DFT results

With r2SCAN meta-GGA, we obtain for tetragonal ThNi2Si2 in #139 a volume of 15.8 Å^3/atom. When it is measured, the volume is 15.87 Å³/atom (diffraction).

With r2SCAN meta-GGA, we obtain for a (02-21)-oriented surface of rhombohedral Ag2Nb2O7 in #160 a surface energy γ of 0.76 J/m².